First-principles data

We ran PBE+U on Fe5ZnO8 [F-43m] (remark: not the ground state) and found that its calculated band gap is 0.00 eV.
When hexagonal gallium monophosphide is calculated with DFT-PBEsol, the calculated band gap is 1.29 eV. In the lab, GaP (wurtzite, P63mc) shows a band gap of 2.13 eV (nanostructure, 4 K).
When a (0001)-oriented alpha-quartz silicon(IV) oxide surface (5.5 Å slab) is calculated with HSE06@PBE, the calculated band gap is 5.22 eV. Measurements on bulk SiO2 (α-quartz, P3121) find a band gap of 8.9 eV.
We ran PBE0@PBE on a (010)-oriented AlGa2InP4 surface [Cm, no. 8] (5.9 Å slab) and found that its calculated band gap is 1.90 eV.
When a (110)-oriented N2ScY surface [P4/mmm, no. 123] (4.7 Å slab) is calculated with HSE03, the calculated band gap is 1.24 eV.
We ran HSE06@PBE on yttrium monoaluminate [R32, no. 155] and found that its calculated band gap is 6.05 eV.
We ran DFT-PBE on the (010) surface of CoNiGeSi [Pmn21] (10.6 Å film) and found that its calculated band gap is 0.00 eV.
When SnGe2S2Te [P3m1] is calculated with DFT-HSE06, the calculated band gap is 0.68 eV.
When HfN4Nb3 [Pm-3m, no. 221] is calculated with RPBE, the calculated band gap is 0.00 eV.
We ran PBE0@PBE on an ultrathin sheet of MgO2Pb [P4mm, no. 99] (thickness of 2 layers) and found that its calculated band gap is 3.28 eV.
We ran DFT-r2SCAN on a (100)-oriented chalcostibite copper antimony disulphide surface [Pnma, no. 62] (9.0 Å slab) and found that its calculated band gap is 0.38 eV. In the lab, CuSbS2 (Pnma) shows an optical gap of 1.5 eV (surface oxidised to antimony oxide, optical measurements).
When KLiO6Ta2 [C2, no. 5] is calculated with DFT-HSE06, the calculated band gap is 5.91 eV.
We ran HSE06@PBE on a (110)-oriented boron nitride surface [F-43m, no. 216] (6.4 Å slab) and found that its calculated band gap is 3.73 eV. Experiment gives bulk BN (cubic, F-43m) a band gap of 6.0 eV (uncertainty 0.5 eV, X-ray emission spectra).
When B3 magnesium monoxide is calculated with r2SCAN+D4, the calculated band gap is 4.15 eV. As measured, MgO (Fm-3m) has a band gap of 7.8 eV (direct).
When GeSi [Cm, no. 8] is calculated with DFT-HSE06, the calculated band gap is 1.07 eV. In the lab, Si0.5Ge0.5 (alloy, amorphous) shows an optical gap of 1.43 eV (film, hydrogenated a-Si,Ge:H, about 50 at.% Ge, magnetron sputtered, Tauc plot).
When a (110)-oriented CuPt3 surface [Pmmm, no. 47] (9.0 Å slab) is calculated with WC, the calculated band gap is 0.00 eV.
We ran PW91 on the (010) surface of SnGe2Te3 [Cm] (8.6 Å film) and found that its calculated band gap is 0.59 eV.
When a (001)-oriented Pt2Mo-type Ni2V surface (7.5 Å slab) is calculated with DFT-PBEsol, the calculated band gap is 0.00 eV.
We ran PBE+D3(BJ) on an ultrathin sheet of S3SeW2 [P2/m, no. 10] (thickness of 2 layers) and found that its calculated band gap is 1.34 eV.
When the (111) surface of vacancy-ordered double perovskite rubidium hexachloropalladate(IV) [Fm-3m, no. 225] (17.1 Å slab) is calculated with HSEsol, the calculated band gap is 2.44 eV.
When LiTaO3 [R-3c] is calculated with HSE06@PBE, the calculated band gap is 5.09 eV. In the lab, LiTaO3 (R3c) shows a band gap of 4.8 eV.
We ran HSE06+D3(BJ) on a (10-10)-oriented wurtzite indium monoarsenide surface (3.7 Å slab) and found that its calculated band gap is 2.09 eV. In the lab, InAs (wurtzite, P63mc) shows a band gap of 0.44 eV (nanostructure, 300 K, polarized photocurrent spectroscopy).
We ran DFT-PBEsol on In3SSeTe [P3m1, no. 156] and found that its calculated band gap is 0.00 eV.
When O6PbSrTiZr [Pmm2, no. 25] is calculated with B3LYP, the calculated band gap is 4.01 eV.